DFT results

Task: estimate the hybrid DFT (HSE06) result for CsCl-type InRh ((110) biaxial strain, ε = -0.8%).
Answer: atomic volume 16 Å^3/atom
As measured, unstrained InRh (Pm-3m) has a volume of 16.32 Å³/atom (diffraction).

Q: What does PET-MAD-S 1.6 (machine-learned potential) give for monoclinic ordered Na0.5Li0.5CdI3 [Cm]?
A: The atomic volume is 38 Å^3/atom.

Q: What does hybrid DFT (HSE06) give for rhombohedral ordered Cd0.75Hg0.25Se0.25Te0.75 [R3m]?
A: The atomic volume is 34 Å^3/atom.

Task: estimate the hybrid DFT (HSE06) result for tetragonal Ag2BaSe2 [I4_1/amd].
Answer: atomic volume 30 Å^3/atom

Q: What does hybrid DFT (HSE06) give for tetragonal NbAgRb2O4 [I-42m]?
A: The atomic volume is 21 Å^3/atom.

Task: estimate the DFT (PBEsol) result for tetragonal AlBP2 [P-4m2] (under 12 GPa).
Answer: atomic volume 14 Å^3/atom

Task: estimate the DFT (LDA) result for rhombohedral ordered ScSi0.5Ge0.5Se3 [R3] ((0001) biaxial strain, ε = -4.5%).
Answer: atomic volume 22 Å^3/atom

Q: What does PET-MAD-S 1.6 (machine-learned potential) give for Ga2AlP2As [P3m1] (+3.6% biaxial strain in the (0001) plane)?
A: The atomic volume is 22 Å^3/atom.